Calculated properties

| compound | symmetry | system | method | remark | result | observed |
|---|---|---|---|---|---|---|
| Ti₂TaC₂N | P-3m1, trigonal | - | LDA (VWN) | - | density of states within about 0.2 eV of the Fermi level 0.354 states/eV per atom | - |
| Ba3Mg2Bi3 | P-4m2 | at 6 GPa | SCAN | doubtful: the average over energy may be far from the value at the Fermi level itself, and can even change the other way | density of states within about 0.2 eV of the Fermi level 0.355 states/eV per atom | - |
| titanium tin selenide TiSnSe₄ | - | freestanding sheet, in-plane εxx = εyy = +1.5% | DFT (LDA) | - | density of states within about 0.2 eV of the Fermi level 0.223 states/eV per atom; energy relative to the unstrained cell 4.388 meV/atom; mean in-plane stress, positive in tension 1.162 N/m | - |
| hafnium vanadium platinum silicide Hf₂VPtSi₄ | Pm, monoclinic | - | SCAN | - | density of states within about 0.2 eV of the Fermi level 0.509 states/eV per atom | - |
| InGaS3 | I4/mcm | - | DFT-r2SCAN | doubtful | density of states within about 0.2 eV of the Fermi level 0.088 states/eV per atom | - |
| Ag₄AsF | R-3m, rhombohedral | under an applied pressure of 2.5 GPa | DFT-r2SCAN | - | density of states within about 0.2 eV of the Fermi level 0.154 states/eV per atom | - |
| rock-salt HfN | Fm-3m, cubic | - | DFT-PBE | - | density of states within about 0.2 eV of the Fermi level 0.312 states/eV per atom; mean Fermi velocity 10.64 10⁵ m/s; shear modulus (Hill average) 156.8 GPa; Young's modulus (Hill average) 394.6 GPa; elastic constant C11 594.0 GPa; elastic constant C12 110.6 GPa | shear modulus 202 GPa (cubic), Young's modulus 420 GPa (ceramic, 298 K, stoichiometric, porosity unknown), C11 679 GPa (295 K, neutron scattering), C12 119 GPa (rock salt) |
| tantalum sulfide TaS₂ | P6₃/mmc, hexagonal | constrained to the TaSe₂ lattice | DFT-PBE | - | density of states within about 0.2 eV of the Fermi level 0.813 states/eV per atom | - |
| PbSi₂CGe₂ | P3m1, trigonal | -0.8% biaxial strain parallel to (0001) | r²SCAN+rVV10 | - | density of states within about 0.2 eV of the Fermi level 0.226 states/eV per atom; energy relative to the unstrained cell 1.436 meV/atom; mean in-plane stress, positive in tension -1.552 GPa | - |
| As₂OTe₂ | P4/nmm, tetragonal | under an applied pressure of 6 GPa | LDA (VWN) | doubtful | density of states within about 0.2 eV of the Fermi level 0.139 states/eV per atom | - |
| hafnium tin selenide HfSnSe₄ | R-3m, rhombohedral | under an applied pressure of 6 GPa | LAK | - | density of states within about 0.2 eV of the Fermi level 0.536 states/eV per atom | - |
| SrMn2O3 | Cmmm | - | DFT-PBEsol | - | density of states within about 0.2 eV of the Fermi level 0.366 states/eV per atom; spin polarisation near the Fermi level -38.79 %; largest spin moment on one atom 3.202 μB | - |